First-principles data

- SrCl2F2 (space group C2/m): DFT-r2SCAN volume 22.1 Å³/atom
- CsYCuBr6 (space group P1): r2SCAN+rVV10 volume 32.9 Å³/atom
- Y3Rh8Pt (space group R-3m): DFT-r2SCAN volume 17.2 Å³/atom
- Na3CeU2Se6 (space group C2/m): r2SCAN+rVV10 volume 26.9 Å³/atom
- Ba2Pa(SH)S4 (space group Cmc21): r2SCAN+rVV10 volume 25.4 Å³/atom
- Na8CmO6 (space group P-1): DFT-r2SCAN volume 13.6 Å³/atom
- Nb2MnRh5 (space group Pbam): DFT-r2SCAN volume 14.6 Å³/atom
- Rb2YNpSe4 (space group P2/m): r2SCAN+rVV10 volume 31.1 Å³/atom
- C8H12Br2Se (space group C2/c): r2SCAN+rVV10 volume 10.4 Å³/atom; vs experiment: volume = 10.73 Å³/atom (100 K, diffraction)
- MgFeB4 (space group Pbam): DFT-r2SCAN volume 8.5 Å³/atom
- MgZn5 (space group P6/mmm): DFT-r2SCAN volume 15.9 Å³/atom
- CsHgHfTe3 (space group P-1): r2SCAN+rVV10 volume 36.4 Å³/atom